Calculated properties

LaNiO3 (space group C2/c, monoclinic) by SevenNet-0 (machine-learned potential) (remark: doubtful) => atomic volume 12 Å³/atom [experiment: LaNiO3 (R-3c): volume = 11.25 Å³/atom (diffraction)]
MgCd2 (space group Fmmm, orthorhombic) by r2SCAN meta-GGA => atomic volume 21 Å³/atom
Sc3Mn2CuPb3 (space group Amm2, orthorhombic) by GGA-PBEsol => atomic volume 20 Å³/atom
MnPdTe2 (space group R3m, rhombohedral) by rVV10 => atomic volume 26 Å³/atom